| Crystal | Case | Method | Cell volume per atom [Å³/atom] | experiment |
|---|---|---|---|---|
| CaIrO3-type MgGeO₃ | -2% biaxial strain parallel to (100) | r²SCAN | 8.8 | unstrained MgGeO3 (C2/c): volume = 10.88 Å³/atom (293 K, diffraction) |